Simulation summary

When V2O5 (P1) is calculated with r²SCAN, the mean atomic volume is 12.8 Å3/atom. In experiments on V2O5 (Pmmn), the volume is 12.80 Å³/atom (292 K, diffraction).